{"formula": "Rb2LiVO4", "sg": "Cmc21", "xc": "r2SCAN", "volume [Å³ per atom]": 17, "observed": "volume 17.05 Å³/atom (diffraction)"}
{"formula": "ordered Ta2W9As0.5P0.5", "sg": "P4mm", "xc": "PBEsol", "volume [Å³ per atom]": 16}
{"formula": "PbNi4Ta", "sg": "F-43m", "xc": "r2SCAN", "volume [Å³ per atom]": 13}
{"formula": "YF3", "sg": "Pm-3m", "xc": "r2SCAN", "volume [Å³ per atom]": 21, "observed": "YF3 (Pnma): volume 11.96 Å³/atom (diffraction)"}
{"formula": "Sb4Si3O12", "sg": "I-43d", "xc": "r²SCAN+rVV10", "volume [Å³ per atom]": 14}
{"formula": "In2Rh3Ti", "sg": "Cmmm", "xc": "r2SCAN", "volume [Å³ per atom]": 16}
{"formula": "Na4Ge2Se", "sg": "Imma", "case": "no spin", "xc": "r2SCAN", "volume [Å³ per atom]": 25}
{"formula": "W4BaN5", "sg": "P4/mmm", "xc": "r²SCAN+rVV10", "volume [Å³ per atom]": 13}
{"formula": "U2B2O8(SeO3)", "sg": "P-1", "xc": "r²SCAN+D4", "volume [Å³ per atom]": 14}
{"formula": "Zr2Hf2SrLi6N8", "sg": "R-3m", "xc": "r2SCAN", "volume [Å³ per atom]": 11}
{"formula": "ordered AlGe0.5Si0.5S3", "sg": "Cc", "xc": "r²SCAN+rVV10", "volume [Å³ per atom]": 23}
{"formula": "Sn2GeS3", "sg": "Pnma", "xc": "r²SCAN+rVV10", "volume [Å³ per atom]": 23}